DFT results

According to r2SCAN meta-GGA, PdPS (Pbcn) has a volume of 18.7 Å3/atom.

At the DFT (PBE) level, Ti₃Re₃BeSi₂ (P-62m) shows a volume of 13.9 Å3/atom.

According to r2SCAN meta-GGA, AgSbSeS (F-43m) has a volume of 22.6 Å3/atom.

According to r2SCAN+rVV10, rubidium hexachloroantimonate(V) (C2/c) has a volume of 27.3 Å3/atom.

According to r2SCAN+rVV10, TiRuSi (Pnma) has a volume of 14.3 Å3/atom. When TiRuSi (Ima2) is measured, the volume is 14.16 Å³/atom (diffraction).

At the r2SCAN meta-GGA level, Ra₂BiTaO₆ (R-3) shows a volume of 16.3 Å3/atom.

At the DFT (PBEsol) level, Ge₄Ir₄Sb₂S₇ (Cmc2₁) shows a volume of 18.0 Å3/atom.

According to rev-vdW-DF2, SrSb₂SeF (Cmcm) has a volume of 25.8 Å3/atom.